Calculated properties

CdSiSb2, (110) film, about 9 Å thick (on the ordered crystal's own axes), with P for the outermost Sb / HISS / computed smallest valence-to-conduction band gap at the same k-point: 1.234 eV
SrZnF4 (I41/a), (001) surface, 11.6 Å film / DFT-LDA / computed smallest valence-to-conduction band gap at the same k-point: 4.712 eV
CdS (R3m), (11-20) surface, 6.2 Å film / HSE06 hybrid DFT / computed smallest valence-to-conduction band gap at the same k-point: 2.916 eV; vs experiment: bulk CdS (wurtzite, P63mc): band gap = 2.41 eV (300 K)
CaY2As2 (P4/mbm), (101) surface, 10.5 Å film / r2SCAN+SOC (remark: doubtful: the gap is so narrow that the bands may be crossed or inverted) / computed smallest valence-to-conduction band gap at the same k-point: 0.030 eV
stannite Cu2HgSiTe4(100) slab, 12.2 Å film / HSE12 / computed smallest valence-to-conduction band gap at the same k-point: 0.799 eV
AuPSr(11-20) slab (P63/mmc), 8.6 Å film / mTASK / computed smallest valence-to-conduction band gap at the same k-point: 1.168 eV
Ga2Te5 (Cmc21) / HSE06+D3 / computed smallest valence-to-conduction band gap at the same k-point: 1.465 eV; vs experiment: Ga2Te5 (I4/m): smallest direct gap = 1.36 eV (film, optical absorption corrected for scattering)
HgO2Zn(10-10) slab (R-3m), 5.5 Å film / HSE06 hybrid DFT / computed smallest valence-to-conduction band gap at the same k-point: 1.131 eV
AlBN2 (R3m), (11-20) surface, 4.3 Å film / HSE06 hybrid DFT / computed smallest valence-to-conduction band gap at the same k-point: 2.340 eV
Pb2SSnTe2(11-20) slab (P-3m1), 4.4 Å film / HSE06 hybrid DFT / computed smallest valence-to-conduction band gap at the same k-point: 1.755 eV
FrCuO2 (Cmcm), (100) surface, 8.2 Å film / GGA-PBEsol / computed smallest valence-to-conduction band gap at the same k-point: 0.893 eV
CaNO2Ta(100) slab (I4/mcm), 10.9 Å film / SOGGA / computed smallest valence-to-conduction band gap at the same k-point: 1.665 eV; vs experiment: bulk CaNO2Ta (perovskite, Pnma): optical gap = 2.4 eV (powder, 298 K, diffuse reflectance onset)
SrWO4 (P2/c), (010) surface, 11.6 Å film / HISS / computed smallest valence-to-conduction band gap at the same k-point: 6.175 eV
orthorhombic-I HfO2 (Pbca), (010) surface, 5.0 Å film / GW (G0W0@PBEsol) / computed smallest valence-to-conduction band gap at the same k-point: 5.939 eV; vs experiment: bulk HfO2 (monoclinic, P21/c): smallest direct gap = 5.61 eV (powder, 300 K, diffuse reflectance)
Cs3IrH6 (Fm-3m), (110) surface, 9.5 Å film / GGA-PBEsol / computed smallest valence-to-conduction band gap at the same k-point: 1.667 eV
La2S3 (C2/m) / r2SCAN meta-GGA / computed smallest valence-to-conduction band gap at the same k-point: 2.492 eV; vs experiment: La2S3 (γ, Th3P4-defect structure, I-43d): optical gap = 2.8 eV